crystal; space group; case; experiment; theory; remark; result
LiZnAuSn; F-43m; at 3 GPa; -; WC; -; "density of states within about 0.2 eV of the Fermi level 0.232 states/eV per atom; mean Fermi velocity 10.65 10⁵ m/s"
BiSbSe2Te; -; two-dimensional crystal, +4% uniaxial strain along a shortest lattice vector; -; PET-MAD-S 1.6+D3(BJ) (machine-learned potential); -; "energy relative to the unstrained cell 7.678 meV/atom; uniaxial stress, positive in tension 1.940 N/m"
ordered ZnSe0.5Te0.5; P3m1; +3% biaxial strain in the (0001) plane, other dimensions held; -; PET-OMat-S+D3(BJ) (machine-learned potential); without LO-TO splitting; highest zone-center phonon 198 cm-1
SrZrB4C4; P4/m; -; -; revPBE; -; density of states within about 0.2 eV of the Fermi level 0.097 states/eV per atom
Pb2SnTiO6; Pmm2; -; -; r2SCAN meta-GGA; -; electron effective mass 0.80 m_e
Ti4NiCu3Al4; Pm; +0.75% biaxial strain in the (001) plane; -; PET-OMat-S (machine-learned potential); -; volume 14.7 Å³/atom
RuCoTiSi6; I4mm; -; -; AM05; -; density of states within about 0.2 eV of the Fermi level 0.436 states/eV per atom
Ru3NiSi4; Pm; -3.6% biaxial strain in the (100) plane, other dimensions held; -; DFT (PBEsol); -; "density of states within about 0.2 eV of the Fermi level 0.355 states/eV per atom; mean in-plane stress, positive in tension -21.59 GPa"
Sc2TaNbO8; P2; -; -; optB88-vdW; -; volume 11.8 Å³/atom
ordered In0.5Ga0.5N; P3m1; -4.5% uniaxial strain along [1-100], other dimensions held; -; GFN1-xTB (tight binding); -; "energy relative to the unstrained cell 13.65 meV/atom; uniaxial stress, positive in tension -6.733 GPa"
hafnium orthosilicate; P63mc; -; HfSiO4 (I41/amd): formation enthalpy = -2050 kJ/mol (powder, 298 K, drop solution calorimetry); rSCAN; doubtful: it includes the strain energy of another functional's geometry; formation energy -3.32 eV/atom
FePtNi6; Pmm2; -; -; LDA (VWN); -; magnetic moment 0.86 μB/atom
Cd2BiBr; R-3m; at 2 GPa; -; DFT-LDA; -; "density of states within about 0.2 eV of the Fermi level 0.316 states/eV per atom; mean Fermi velocity 7.868 10⁵ m/s"
NbWMo; I4mm; -; -; DFT (PBEsol); -; "density of states within about 0.2 eV of the Fermi level 0.419 states/eV per atom; mean Fermi velocity 8.221 10⁵ m/s; Drude plasma energy (mean over directions) 7.241 eV; Drude plasma energy (in the basal plane) 7.476 eV; Drude plasma energy (along c) 6.745 eV; resistivity times mean free path, ρλ (mean over directions) 8.724 10⁻¹⁶ Ω m²"
KAgBr2; P-3m1; -0.75% biaxial strain in the (0001) plane; -; HSE06@PBE; -; calculated band gap 3.58 eV
Sc3NiSi3; C2/m; -; -; MS2; -; density of states within about 0.4 eV of the Fermi level 0.525 states/eV per atom
Sr2ZrRuO6; C2/m; -; -; DFT (PBEsol); -; volume 12.8 Å³/atom
MnRu3; P63/mmc; -; -; r2SCAN meta-GGA; -; density of states within about 0.2 eV of the Fermi level 0.900 states/eV per atom
TaNbAsP; Imm2; -2.4% biaxial strain in the (010) plane; -; optB86b-vdW; -; volume 16.3 Å³/atom
2H-SiC; P63mc; started as wurtzite; -; DFT (PBE); -; energy relative to the P63mc (form 1) structure 3.43 meV/atom
Au2Mn2AsSb; P4mm; -; -; PET-OMat-S (machine-learned potential); -; lowest optical phonon at the zone centre (negative if imaginary) 39.17 cm⁻¹
scheelite SrWO4; I41/a; -3% biaxial strain in the (001) plane; -; WC; -; hole mass (harmonic mean over directions) 2.259 m_e
FeBN2; P-6m2; -; -; TPSS; -; "density of states within about 0.2 eV of the Fermi level 0.449 states/eV per atom; mean Fermi velocity 3.120 10⁵ m/s"
TiTaAl6; P4/mmm; -; -; r2SCAN meta-GGA; -; lowest optical phonon at the zone centre (negative if imaginary) 145.4 cm⁻¹
Pb3AsPO8; R3m; at 8 GPa; -; r2SCAN meta-GGA; -; electron effective mass 0.59 m_e
YNi4Ga4Al4; I4/mmm; -; -; DFT (PBE); -; volume 14.5 Å³/atom
CaPbF4; P4/mmm; -; -; PET-MAD-S 1.6 (machine-learned potential); -; volume 15.4 Å³/atom
Ag3Cu3Al2; R-3m; -1.2% biaxial strain in the (0001) plane; -; DFT (PBE); doubtful: the k-mesh, or the interpolation on it, may be too coarse; density of states within about 0.2 eV of the Fermi level 0.276 states/eV per atom
Ga2AlSb3; P3m1; -; -; MACE-MPA-0+D3(BJ) (machine-learned potential); -; volume 28.8 Å³/atom
Li3Mg3Ag2; Amm2; -1% biaxial strain in the (001) plane; -; PBE+D4; -; density of states within about 0.2 eV of the Fermi level 0.323 states/eV per atom
anatase-type stannic oxide; -; -; SnO2 (P42/mnm): electron mass = 0.3 m_e (density-of-states); GLLB-SC; -; electron effective mass 0.28 m_e
ordered Hf0.5Ti0.5O2; P-421m; -; HfTiO4 (orthorhombic alpha-PbO2 type, disordered, Pbcn): formation enthalpy = -2034 kJ/mol (powder, 298 K, oxide-melt solution calorimetry with tabulated oxide enthalpies); DFT (PBE); -; formation energy -3.29 eV/atom